First-principles data

Task: estimate the r2SCAN result for GeNaP (P63mc).
Answer: unit cell dimension a 3.642 Å, cell length c 11.23 Å, ρ 3.260 g cm⁻³ and mean nearest-neighbour distance 2.595 Å

Task: estimate the PBEsol result for Mg2GaBiO6 (R3).
Answer: unit cell dimension a 5.228 Å, cell length c 13.96 Å, ρ 6.383 g cm⁻³ and mean nearest-neighbour distance 2.006 Å

Task: estimate the PBEsol result for LiLuNiSn (F-43m).
Answer: unit cell dimension a 6.379 Å, ρ 9.196 g cm⁻³ and mean nearest-neighbour distance 2.762 Å

Q: What does r2SCAN give for the niobium vanadium phosphide NbV2P (Cmcm) (under biaxial strain of -3% in the (001) plane)?
A: The unit cell dimension a is 3.202 Å, the lattice parameter b is 8.948 Å, the cell length c is 7.541 Å, the ρ is 6.941 g cm⁻³, the mean nearest-neighbour distance is 2.387 Å and the shortest V–neighbor distance in the first coordination shell is 2.348 Å.

Q: What does r2SCAN give for the Ag-Al compound Ag4Al5 (P-1)?
A: The unit cell dimension a is 4.965 Å, the lattice parameter b is 4.987 Å, the cell length c is 7.325 Å, the ρ is 6.377 g cm⁻³ and the mean nearest-neighbour distance is 2.753 Å.

Q: What does r2SCAN give for ordered Hf2.5Zr0.5Se4 (P1) (-0.5% axial strain in the [001] direction)?
A: The unit cell dimension a is 7.296 Å, the lattice parameter b is 7.334 Å, the cell length c is 7.391 Å, the ρ is 8.727 g cm⁻³, the mean nearest-neighbour distance is 2.666 Å and the shortest Se–neighbor distance in the first coordination shell is 2.629 Å.

Task: estimate the PBEsol result for the Ir-Ni compound Ir5Ni (Pm) (pressurized to 4 GPa) (remark: doubtful: a label or description may not fit the structure that was computed).
Answer: unit cell dimension a 2.696 Å, lattice parameter b 4.329 Å and cell length c 7.052 Å

Q: What does r2SCAN give for the Ba-Ca-Zn-Bi compound BaCaZnBi2 (Cmc21)?
A: The unit cell dimension a is 4.769 Å, the lattice parameter b is 18.61 Å, the cell length c is 7.521 Å, the ρ is 6.577 g cm⁻³ and the mean nearest-neighbour distance is 3.064 Å.

Task: estimate the r2SCAN result for As3GaIn3N (R3m) (pressurized to 4 GPa).
Answer: unit cell dimension a 3.989 Å, cell length c 39.77 Å, ρ 5.934 g cm⁻³ and mean nearest-neighbour distance 2.395 Å

Task: estimate the r2SCAN result for the cobalt nickel silicide Co3Ni2Si5 (P4/mmm).
Answer: unit cell dimension a 2.733 Å, cell length c 14.29 Å, ρ 6.763 g cm⁻³ and mean nearest-neighbour distance 2.397 Å

Experimentally, SrSnO3 (Pnma) has a = 5.705, b = 8.068, c = 5.704 Å (powder XRD, on the paper's own axes) and a density of 6.56 g/cm³ (orthorhombic, powder, X-ray density).
Task: estimate the HSE06 result for orthorhombic perovskite strontium tin oxide (Pnma).
Answer: unit cell dimension a 5.724 Å, lattice parameter b 8.073 Å, cell length c 5.706 Å, ρ 6.406 g cm⁻³, mean nearest-neighbour distance 2.148 Å and shortest Sn–neighbor distance in the first coordination shell 2.057 Å

Q: What does r2SCAN give for BiSO (I4/mmm)?
A: The unit cell dimension a is 3.932 Å, the cell length c is 14.68 Å, the ρ is 7.525 g cm⁻³ and the mean nearest-neighbour distance is 2.249 Å.

Q: What does PBEsol give for the Mn-Co-Zn compound MnCoZn2 (P4/mmm)?
A: The unit cell dimension a is 3.616 Å, the cell length c is 3.740 Å, the ρ is 8.306 g cm⁻³ and the mean nearest-neighbour distance is 2.557 Å.

Q: What does HSE06 give for CuInSiTe4 (I-4)?
A: The unit cell dimension a is 6.281 Å, the cell length c is 11.30 Å, the ρ is 5.341 g cm⁻³ and the mean nearest-neighbour distance is 2.575 Å.

Experimentally, LaIrSi (cubic LaIrSi type, P213) at ambient pressure has a = 6.377 Å (X-ray powder diffraction).
Q: What does r2SCAN give for the lanthanum iridium silicide LaIrSi (P213) (pressurized to 0.5 GPa)?
A: The unit cell dimension a is 6.403 Å, the ρ is 9.087 g cm⁻³, the mean nearest-neighbour distance is 2.598 Å, the shortest Ir–neighbor distance in the first coordination shell is 2.334 Å, the longest Ir bond length in the first coordination shell is 2.334 Å and the relative volume change is -0.428 %.

Task: estimate the r2SCAN result for Mg2LaInSi (I4mm).
Answer: unit cell dimension a 4.447 Å, cell length c 12.10 Å, ρ 4.587 g cm⁻³ and mean nearest-neighbour distance 2.822 Å

Task: estimate the r2SCAN result for Pb5ZnSe6 (C2/m) (+2% uniaxial strain along [001]).
Answer: unit cell dimension a 18.74 Å, lattice parameter b 4.300 Å, cell length c 8.814 Å, ρ 7.665 g cm⁻³, mean nearest-neighbour distance 2.812 Å and shortest Zn–neighbor distance in the first coordination shell 2.442 Å

In the lab, SF6 (Im-3m) at ambient pressure shows a = 5.89 Å (190 K, neutron powder diffraction). In the lab, SF6 (phase not stated) at ambient pressure shows a density of 2.51 g/cm³ (solid).
Q: What does HSE06+D3 give for bcc SF6 (Im-3m) (at 8 GPa) (remark: doubtful: the pseudopotential, basis or grid may have caused an error)?
A: The unit cell dimension a is 5.329 Å and the ρ is 3.206 g cm⁻³.

Task: estimate the r2SCAN result for the strontium calcium tin silicide Sr6Ca6SnSi5 (P-6) (under biaxial strain of +0.75% in the (0001) plane).
Answer: unit cell dimension a 8.210 Å, cell length c 9.725 Å, ρ 2.999 g cm⁻³, mean nearest-neighbour distance 3.211 Å, shortest Sn–neighbor distance in the first coordination shell 3.210 Å and longest Sn bond length in the first coordination shell 3.502 Å

Task: estimate the HSE06 result for Sr2LaTaO6 (C2/m) (-2% biaxial strain in the (001) plane).
Answer: unit cell dimension a 9.996 Å, lattice parameter b 5.857 Å, cell length c 6.034 Å, ρ 6.615 g cm⁻³, mean nearest-neighbour distance 2.134 Å and shortest La–neighbor distance in the first coordination shell 2.359 Å

Q: What does HSE06+D3 give for C2H6Cd (P21/c) (pressurized to 1 GPa)?
A: The unit cell dimension a is 7.028 Å, the lattice parameter b is 7.485 Å, the cell length c is 7.557 Å, the ρ is 2.678 g cm⁻³, the mean nearest-neighbour distance is 1.206 Å and the shortest Cd–neighbor distance in the first coordination shell is 2.128 Å.

Q: What does r2SCAN give for the Ta-Ni compound Ta3Ni (Cmmm) (pressurized to 8 GPa)?
A: The unit cell dimension a is 3.481 Å, the lattice parameter b is 4.270 Å, the cell length c is 8.364 Å, the ρ is 16.07 g cm⁻³, the mean nearest-neighbour distance is 2.602 Å and the average distance from the Ni site to its 14 nearest neighbors is 2.823 Å.

Task: estimate the r2SCAN result for CFe2LaSi2Y (Cm) (+2.4% axial strain in the [010] direction).
Answer: unit cell dimension a 10.72 Å, lattice parameter b 4.068 Å, cell length c 6.920 Å, ρ 5.809 g cm⁻³, mean nearest-neighbour distance 2.178 Å and shortest C–neighbor distance in the first coordination shell 1.779 Å

In experiments on Mg2GeO4 (olivine, Pnma) at ambient pressure, the density is 4.018 g/cm³ (298 K).
Q: What does HSE06 give for magnesium orthogermanate (Mg2GeO4) (I4/mmm) (pressurized to 16 GPa)?
A: The unit cell dimension a is 3.563 Å, the cell length c is 10.42 Å, the ρ is 4.650 g cm⁻³, the mean nearest-neighbour distance is 1.814 Å and the Mg-site bond distance averaged over the first neighbor shell is 1.864 Å.

Experimentally, C6H9BrN2S2 (C2/c) has a = 21.244, b = 7.807, c = 11.406 Å (single crystal, 291 K, single-crystal X-ray diffraction, on the paper's own axes).
Q: What does HSE06+D3 give for C6H9BrN2S2 (C2/c)?
A: The unit cell dimension a is 21.11 Å, the lattice parameter b is 7.759 Å, the cell length c is 11.35 Å, the ρ is 1.812 g cm⁻³, the mean nearest-neighbour distance is 1.265 Å and the β (conventional cell) is 93.25 °.

In experiments on CuMnO2 (triclinic distorted delafossite, C-1 setting, P-1), a = 5.575, b = 2.88, c = 5.893 Å (2 K, neutron powder diffraction, on the paper's own axes). In experiments on unstrained CuMnO2 (crednerite, C2/m), the density is 5.49 g/cm³ (calculated from cell).
Q: What does r2SCAN give for CuMnO2 (P-1) (+2% biaxial strain in the (001) plane)?
A: The unit cell dimension a is 2.936 Å, the lattice parameter b is 3.193 Å, the cell length c is 5.836 Å, the ρ is 5.288 g cm⁻³, the mean nearest-neighbour distance is 1.855 Å and the shortest Mn–neighbor distance in the first coordination shell is 1.937 Å.

Task: estimate the PBEsol result for the scandium bismuth oxide ScBiO3 (Cc) (-0.75% axial strain in the [001] direction).
Answer: unit cell dimension a 9.852 Å, lattice parameter b 5.795 Å, cell length c 9.945 Å, ρ 7.444 g cm⁻³, mean nearest-neighbour distance 2.104 Å and shortest Bi–neighbor distance in the first coordination shell 2.189 Å

Task: estimate the PBEsol result for Ba3In2O5Se (P4/mmm).
Answer: unit cell dimension a 4.212 Å, cell length c 11.49 Å, ρ 6.518 g cm⁻³ and mean nearest-neighbour distance 2.409 Å

Q: What does r2SCAN give for the Zr-Rh-Ga compound Zr3Rh2Ga4 (P-6) (pressurized to 4 GPa)?
A: The unit cell dimension a is 6.885 Å, the cell length c is 3.670 Å, the ρ is 8.359 g cm⁻³, the mean nearest-neighbour distance is 2.630 Å, the shortest Zr–neighbor distance in the first coordination shell is 2.756 Å and the longest Zr bond length in the first coordination shell is 3.073 Å.

Task: estimate the r2SCAN result for In2Al5As6Sb (R3m) (-0.75% uniaxial strain along [1-100]).
Answer: unit cell dimension a 4.117 Å, cell length c 71.55 Å, ρ 4.418 g cm⁻³, mean nearest-neighbour distance 2.501 Å, shortest Sb–neighbor distance in the first coordination shell 2.645 Å and longest Sb bond length in the first coordination shell 2.702 Å

When Kr (fcc, Fm-3m) at ambient pressure is measured, a = 5.71 Å. When Kr (solid, Fm-3m) at ambient pressure is measured, the density is 2.8 g/cm³.
Task: estimate the HSE06+D3 result for krypton (Kr) (Fm-3m) (pressurized to 1 GPa).
Answer: unit cell dimension a 5.540 Å, ρ 3.273 g cm⁻³, mean nearest-neighbour distance 3.918 Å, shortest Kr–neighbor distance in the first coordination shell 3.918 Å, longest Kr bond length in the first coordination shell 3.918 Å and relative volume change -22.04 %

Task: estimate the r2SCAN result for the Sc-Hf-Co-Ni compound ScHfCoNi (F-43m).
Answer: unit cell dimension a 6.266 Å, ρ 9.206 g cm⁻³, mean nearest-neighbour distance 2.713 Å, shortest Sc–neighbor distance in the first coordination shell 2.713 Å and longest Sc bond length in the first coordination shell 2.713 Å